compound	space group	case	method	remark	result	lab value
Zn2SSe	P3m1	uniaxially strained by +1.5% along [0001]	r2SCAN meta-GGA	-	mean atomic volume 21.3 A^3/atom	-
RuCu	Pmma	-	HSE06 hybrid DFT	-	lowest q = 0 optical phonon frequency ν_opt (minus sign if imaginary) 104.0 cm-1	-
MnFePt2Ni4	C222	-	PET-OMat-S (machine-learned potential)	-	G_Hill 88.71 GPa; Hill-averaged Young's modulus 158.7 GPa; largest normal-mode wavenumber at the simulation cell's Brillouin-zone center 264.5 cm-1; ΔH_mix relative to FePtNi2 (I-4m2) and MnPtNi2 (I-4m2) 0.325 meV atom⁻¹; ν_VRH -0.106; polycrystalline longitudinal sound velocity 3.623 km/s	-
β-TiBr3	P63/mcm	at 1 GPa	DFT-LDA	doubtful: the average over energy may be far from the value at the Fermi level itself, and can even change the other way	electronic density of states near the Fermi level (within about 0.2 eV) 1.139 states/eV per atom	-
Au2S	Pn-3m	-	rMS-RPBEl	-	mean atomic volume 24.7 A^3/atom	volume = 21.09 Å³/atom (diffraction)
Nb5Sn	Cmmm	-	DFT (PBEsol)	-	Debye temperature (elastic) 312.0 K	-
LaPdSb	F-43m	-	PET-OMat-S (machine-learned potential)	without LO-TO splitting	highest optical phonon frequency at Γ 139 cm-1	-
Nb3MoRu2	Cmmm	-	r²SCAN+SOC	-	formation energy -0.28 eV per atom	-